{"compound": "Br2 Nb1 Se2", "space_group": "P-1, #2", "system": "electrons in the conduction band", "method": "HSE06 + SOC", "thermopower S with 1e+18 carriers/cm³ at room temperature [uV/K]": -610, "thermopower S with 1e+19 carriers/cm³ at room temperature [uV/K]": -412, "thermopower S with 1e+20 carriers/cm³ at room temperature [uV/K]": -220, "thermopower S with 1e+21 carriers/cm³ at room temperature [uV/K]": -73}
{"compound": "Ba2CaP2", "space_group": "P21/c", "method": "r2SCAN+rVV10", "√⟨u²⟩ per Cartesian component for Ba at 0 K [Å]": 0.044, "√⟨u²⟩ per Cartesian component for Ca at 0 K [Å]": 0.052, "√⟨u²⟩ per Cartesian component for P at 0 K [Å]": 0.059}
{"compound": "Ba6 S5 Te1", "space_group": "C2/m, #12", "method": "r2SCAN+rVV10", "√⟨u²⟩ per Cartesian component for Ba at 0 K [Å]": 0.040, "√⟨u²⟩ per Cartesian component for Te at 0 K [Å]": 0.040, "√⟨u²⟩ per Cartesian component for S at 0 K [Å]": 0.058}
{"compound": "Ba2 Ca1 Te3", "space_group": "P-3m1, #164", "system": "evaluated at temperature T = 300 K", "method": "r2SCAN+rVV10", "force from third-order IFCs as % of that from second-order IFCs at classical thermal displacements": 20, "four-phonon scattering as a percentage of all scattering of heat-carrying phonons": 11, "percentage contribution of tunneling to thermal conductivity": 3}
{"compound": "tetragonal Mo5Si3", "lab value": "Debye temperature = 619 K (tetragonal W5Si3 type, calorimetric, heat capacity)", "method": "DFT (r2SCAN)", "maximum phonon wavenumber [cm⁻¹]": 483, "average phonon wavenumber [cm⁻¹]": 246, "Debye temperature from the mean phonon frequency [K]": 471, "widest gap in the phonon density of states [cm⁻¹]": 0, "vibrational energy at 0 K [meV per atom]": 45.7, "constant-volume specific heat (Cv, 298 K) [J/(g K)]": 0.311}
{"compound": "BaSrCu2S2F2", "space_group": "P4mm", "method": "DFT (r2SCAN)", "remark": "signs depend on the cell's orientation", "electro-optical coefficient r13 [pm/V]": 1.72, "electro-optical coefficient r33 [pm/V]": -1.35, "electro-optical coefficient r51 [pm/V]": 0.68}
{"compound": "ordered PtTe0.5Se1.5", "space_group": "C2/m, #12", "system": "electrons in the conduction band", "method": "r2SCAN + SOC", "remark": "The undoped crystal's own electrons and holes change the coefficient by 10 μV/K or more up to 10¹⁹ per cm³ at 300 K, up to 10²⁰ at 600 K and up to 10²⁰ at 900 K, and the second set's often at heavier doping and lower temperature too. Those values hang on the gap, and on giving electrons and holes the same relaxation time. r2SCAN usually makes a gap too narrow. HSE06 gives these bands a gap of 0.30 eV", "thermopower S with 1e+18 carriers/cm³ at 900 K [uV/K]": -91, "thermopower S with 1e+19 carriers/cm³ at 900 K [uV/K]": -96, "thermopower S with 1e+20 carriers/cm³ at 900 K [uV/K]": -136, "thermopower S with 1e+21 carriers/cm³ at 900 K [uV/K]": -113}
{"compound": "zircon-type TbAsO4", "method": "DFT (r2SCAN)", "rms thermal displacement of Tb atoms parallel to c at 298 K [Å]": 0.057, "rms displacement of Tb perpendicular to c at 298 K [Å]": 0.068, "rms thermal displacement of As atoms parallel to c at 298 K [Å]": 0.053, "rms displacement of As perpendicular to c at 298 K [Å]": 0.067, "rms thermal displacement of O atoms parallel to c at 298 K [Å]": 0.076, "rms displacement of O perpendicular to c at 298 K [Å]": 0.097}